{"formula": "magnesium zinc oxide Mg5ZnO6", "sg": "#10", "case": "neutral missing O atom (VO) (site 3 of 4), 24-atom supercell, referenced to the pure elements", "xc": "DFT (LDA)", "E_f [eV]": 6.0}
{"formula": "magnesium cadmium zinc oxide Mg3CdZn2O6", "sg": "#156", "case": "neutral missing Zn atom (VZn) (site 1 of 2), 36-atom supercell, referenced to the pure elements", "xc": "DFT-PBE", "remark": "doubtful: it includes the strain energy of another functional's geometry", "E_f [eV]": 6.1}
{"formula": "(11-20) wurtzite gallium monoarsenide surface", "sg": "#186", "case": "thickness t = 10.0 Å", "xc": "PBE+D3", "ionization energy [eV]": 4.9, "experiment": "GaAs (phase not stated): ionisation energy 5.47 eV (photothreshold)"}
{"formula": "CoNiGe2Si2", "sg": "#160", "case": "Co-site Pd (PdCo), on 1 of 4 sublattice sites", "xc": "DFT (r2SCAN)", "electronic density of states near the Fermi level (within about 0.4 eV) [states/eV per atom]": 0.252}
{"formula": "MgSiN2 (magnesium silicon nitride)", "sg": "#166", "case": "Mg-site Zn (ZnMg), on 1 of 7 sublattice sites", "xc": "DFT (r2SCAN)", "ΔE_sub [eV]": 2.4}
{"formula": "gallium aluminum oxide GaAl3O6", "sg": "#146", "xc": "r2SCAN+rVV10", "calculated largest spacing between adjacent energy levels near the Fermi level [eV]": 5.611, "calculated E_LUMO − E_HOMO [eV]": 5.611, "experiment": "GaAl3O6 (alloy, R-3c): band gap 7.88 eV (film, XPS energy-loss onset)"}
{"formula": "cubic antiperovskite Na3OCl", "xc": "DFT (r2SCAN)", "calculated band gap [eV]": 2.7}
{"formula": "hexagonal caesium magnesium chloride", "sg": "#194", "case": "neutral missing Cs atom (VCs), 30-atom supercell", "xc": "DFT-PBE", "remark": "doubtful: the moment doesn't fit the electron count, so bands are partly filled on this k-mesh", "net spin magnetization integrated over the cell [μB]": 0.749, "largest local spin magnetic moment μ_spin [μB]": 0.041}